Formula; Space group; Case; Functional; Remark; Result; expt.
MgLa2S4; Fd-3m; -; PET-OMat-S (machine-learned potential); -; lowest optical phonon at the zone centre (negative if imaginary) 27.80 cm⁻¹; -
α-Mg3Bi2; P-3m1; -; PET-MAD-S 1.6 (machine-learned potential); -; volume 28.0 Å³/atom; -
NbTaRb2O6; P4/mmm, #123; -; r2SCAN; -; formation energy -2.75 eV/atom; -
CoNiSn2; Pmma; -; r2SCAN; -; "density of states within about 0.2 eV of the Fermi level 0.589 states/eV per atom; spin polarisation near the Fermi level -22.82 %; largest spin moment on one atom 1.272 μB"; -
Al3PAs2; Cc; -; PBEsol; -; volume 22.1 Å³/atom; -
CdIn2; I4/mmm, #139; -; LDA; -; density of states within about 0.2 eV of the Fermi level 0.422 states/eV per atom; -
HfAl2CdO6; P-3m1, #164; -; HSE06@PBE; -; calculated band gap 3.41 eV; -
Fe4SrKAs4; C2/m, #12; +1% uniaxial strain along [001], other dimensions held; SevenNet-0 (machine-learned potential); -; "energy relative to the unstrained cell 0.675 meV/atom; uniaxial stress, positive in tension 1.141 GPa"; -
ordered In0.5Ga0.5S; P6_3mc, #186; -; PBE+D3(BJ); without LO-TO splitting; highest zone-center phonon frequency 323 cm-1; -
orthorhombic tridymite (SiO2); C2221; +1.5% uniaxial strain along [100]; Tersoff (force field); -; volume 15.9 Å³/atom; unstrained SiO2 (C2221): volume = 15.08 Å³/atom (diffraction)
Na2Cs; P6_3/mmc, #194; -; MACE-MPA-0 (machine-learned potential); -; formation energy 0.00 eV/atom; -
B1 scandium antimonide; -; -; r2SCAN; -; "density of states at the Fermi level 0.146 states/eV per atom; shear modulus (Hill average) 40.96 GPa; Young's modulus (Hill average) 103.0 GPa; elastic constant C11 160.3 GPa; elastic constant C12 25.75 GPa; elastic constant C44 29.05 GPa"; -
β-silver orthovanadate; -; at 4 GPa; AM05; -; volume 14.4 Å³/atom; Ag3VO4 (C2/c) at ambient pressure: volume = 14.58 Å³/atom (100 K, diffraction)
NiRuGeSi; P2_1/m, #11; +3% biaxial strain in the (010) plane; PBE; -; volume 14.2 Å³/atom; -
CoV2YH6; Amm2, #38; -; LDA; -; "density 5.588 g/cm³; mean distance to the nearest neighbour 1.710 Å; lattice constant a 4.408 Å; lattice constant b 3.309 Å; lattice constant c 10.42 Å; mean distance from the Y site to its 7 nearest neighbours 2.183 Å"; -
ZrMo2O8; -; sheet, +1% biaxial strain in its plane; HSE06@PBE; -; calculated band gap 5.08 eV; -
CdGdCsTe3; Cmcm, #63; -; PBE+U; -; volume 39.7 Å³/atom; volume = 37.29 Å³/atom (293 K, diffraction)
PbMgF4; Pmn2_1, #31; -; LDA; -; calculated band gap 4.32 eV; -
rock salt vanadium monoxide; -; +3% biaxial strain in the (110) plane, other dimensions held; PBEsol; -; "density of states within about 0.4 eV of the Fermi level 0.669 states/eV per atom; largest spin moment on one atom 1.975 μB; mean in-plane stress, positive in tension 10.78 GPa"; -
ordered Ge0.5Si0.5O2; Cmmm, #65; on the lattice of SnSiO4; PBEsol; doubtful; static dielectric constant 25.0; -
Al2Ga2P3As; Amm2, #38; +2.4% uniaxial strain along [010]; PBE; -; "lowest optical phonon at the zone centre (negative if imaginary) 79.31 cm⁻¹; mean electronic relative permittivity 10.00; long-wavelength refractive index (mean over directions) 3.163"; -
Sn2SSe; Pmc21; -; rVV10; -; volume 27.4 Å³/atom; -
Al3Nb3C5; P6_3/mmc, #194; -; SevenNet-0 (machine-learned potential); without LO-TO splitting; highest zone-center phonon frequency 770 cm-1; -
ordered In0.5Ga0.5N; P3m1, #156; at 6 GPa; HSE06; -; calculated band gap 1.43 eV; In0.5Ga0.5N (alloy, wurtzite, P63mc): band gap = 1.75 eV (film, 295 K, optical absorption)
MnK2O2; Ibam, #72; -; r2SCAN; -; largest spin moment on one atom 4.310 μB; -
Cu2GeO2; C2/c, #15; -; PBE; doubtful; hole mass (harmonic mean over directions) 1.452 m_e; -
PbScPBr2; P-6m2, #187; at 1.5 GPa; r²SCAN+rVV10; -; lowest optical phonon at the zone centre (negative if imaginary) -105.8 cm⁻¹; -
K2PtCl6; Fm-3m; on the lattice of K2PtBr6; PBE; -; "mean distance to the nearest neighbour 2.663 Å; mean distance from the Cl site to its first shell of neighbours 2.353 Å"; -
MoReTe4; -; sheet; LDA; -; "mean distance to the nearest neighbour 2.673 Å; height between the outermost atoms 4.018 Å; lattice constant a 3.343 Å; lattice constant b 6.140 Å; mean distance from the Te site to its 3 nearest neighbours 2.713 Å"; -
NbMo3; Pm-3n; -; PBEsol; -; density of states within about 0.2 eV of the Fermi level 0.774 states/eV per atom; -
hexagonal GST; -; -1.6% biaxial strain in the (0001) plane; rVV10; -; "lattice constant a 4.279 Å; lattice constant c 17.66 Å; density 6.088 g/cm³; mean distance to the nearest neighbour 3.024 Å; shortest distance from Te to its first shell of neighbours 3.013 Å; longest distance from Te to its first shell of neighbours 3.239 Å"; unstrained Ge2Sb2Te5 (trigonal, P-3m1): a = 4.226, c = 17.281 Å (single crystal), density = 6.35 g/cm³ (single crystal, X-ray density)
HgMg2Li; Fm-3m, #225; on the lattice of LiMg2Tl; r2SCAN; -; "mean distance to the nearest neighbour 2.982 Å; mean distance from the Hg site to its 8 nearest neighbours 2.982 Å"; -